Formula  Space group  experimental value  Method  Remark  Result
YWN3  Ia-3, no. 206  -  hybrid DFT (HSE06)  -  theoretical least direct gap 2.19 eV
FeBeSi  I4mm, no. 107  -  hybrid DFT (HSE06)  -  theoretical least direct gap 2.09 eV
Mg2SiTe4  I-4, no. 82  -  hybrid DFT (HSE06)  -  theoretical least direct gap 2.35 eV; theoretical band gap with spin-orbit coupling 1.87 eV
Cs18Ti4O17  P21/c  -  hybrid DFT (HSE06)  -  theoretical least direct gap 2.36 eV
Al2Te2Se  Cc, no. 9  -  hybrid DFT (HSE06)  -  theoretical least direct gap 2.93 eV; theoretical band gap with spin-orbit coupling 2.70 eV
KNbTe2  P63/mmc, no. 194  -  DFT (r2SCAN)  -  theoretical least direct gap 0.86 eV; theoretical band gap with spin-orbit coupling 0.74 eV
Ga2HfTeSe3  P3m1, no. 156  -  hybrid DFT (HSE06)  -  theoretical least direct gap 1.44 eV; theoretical band gap with spin-orbit coupling 0.31 eV
Ag2MgGeS4  I-4, no. 82  -  hybrid DFT (HSE06)  -  theoretical least direct gap 2.43 eV; theoretical band gap with spin-orbit coupling 2.42 eV
B3ON2F  Pnma, no. 62  -  hybrid DFT (HSE06)  -  theoretical least direct gap 6.68 eV
K3Na9BiNb3O16  R3m, no. 160  -  hybrid DFT (HSE06)  -  theoretical least direct gap 4.06 eV
CsNdTe2  R-3m, no. 166  -  hybrid DFT (HSE06)  4f levels left out  theoretical least direct gap 2.56 eV; theoretical band gap with spin-orbit coupling 1.52 eV
orthorhombic BaSiO3  -  -  hybrid DFT (HSE06)  -  theoretical least direct gap 6.60 eV
RbPaSb2  R-3m, no. 166  -  hybrid DFT (HSE06)  -  theoretical least direct gap 1.62 eV; theoretical band gap with spin-orbit coupling 1.14 eV
TiV4MoO9  P-1, no. 2  -  hybrid DFT (HSE06)  -  theoretical least direct gap 1.56 eV; density 5.27 g/cm³; energy above competing phases 36 meV/atom
zircon-type LuVO4  I41/amd, no. 141  band gap = 3.79 eV (normal-incidence reflectance maximum)  hybrid DFT (HSE06)  -  theoretical least direct gap 4.48 eV
InAl4P5  Cmc21, no. 36  -  hybrid DFT (HSE06)  -  theoretical least direct gap 2.86 eV
N-Nb2O5  -  Nb2O5 (orthorhombic, Pbam): band gap = 3.5 eV  hybrid DFT (HSE06)  -  theoretical least direct gap 3.37 eV
Al8P2S9  C2, no. 5  -  hybrid DFT (HSE06)  -  theoretical least direct gap 2.82 eV; density 2.26 g/cm³; energy above competing phases 41 meV/atom
P2O3  P-1, no. 2  -  HSE06+D3  -  theoretical least direct gap 1.78 eV
K2NiSb2  Cmcm, no. 63  -  hybrid DFT (HSE06)  -  theoretical least direct gap 1.22 eV
Mg2Si2As3P  C2, no. 5  -  hybrid DFT (HSE06)  -  theoretical least direct gap 1.83 eV
Pb3Zr2TiO12  Pc, no. 7  -  hybrid DFT (HSE06)  -  theoretical least direct gap 1.63 eV
Hg3ZnTe4  P-43m  -  hybrid DFT (HSE06)  -  theoretical least direct gap 0.49 eV
LiSr2Mg2AlN4  P1, no. 1  -  hybrid DFT (HSE06)  -  theoretical least direct gap 2.92 eV; theoretical band gap with spin-orbit coupling 2.92 eV
Ca3IrO6  R-3, no. 148  -  hybrid DFT (HSE06)  -  theoretical least direct gap 2.25 eV; theoretical band gap with spin-orbit coupling 2.06 eV
InGa4As5  P21, no. 4  Ga0.8In0.2As (alloy, F-43m): band gap = 1.13 eV (film, 300 K, direct; epitaxial single crystal on (100) GaAs, n = 1e17-1e18 cm-3, electroreflectance)  hybrid DFT (HSE06)  -  theoretical least direct gap 1.20 eV
LiBaCuTe2  Fddd  -  hybrid DFT (HSE06)  -  theoretical least direct gap 1.33 eV; theoretical band gap with spin-orbit coupling 1.16 eV
BiSbP6  P213, no. 198  -  hybrid DFT (HSE06)  -  theoretical least direct gap 2.28 eV; theoretical band gap with spin-orbit coupling 1.94 eV
Ge15P8Te3Se  Pm-3n, no. 223  -  r2SCAN+rVV10  -  theoretical least direct gap 0.74 eV
CaY2Be2P4ON10  Cmm2, no. 35  -  hybrid DFT (HSE06)  -  theoretical least direct gap 4.63 eV; theoretical band gap with spin-orbit coupling 4.46 eV
Sn3GeO8  Cmmm, no. 65  -  hybrid DFT (HSE06)  -  theoretical least direct gap 2.85 eV; theoretical band gap with spin-orbit coupling 2.85 eV
Cs7CuPt4Br8Cl16  Cm, no. 8  -  HSEsol  -  theoretical least direct gap 1.94 eV; density 4.26 g/cm³; energy above competing phases 31 meV/atom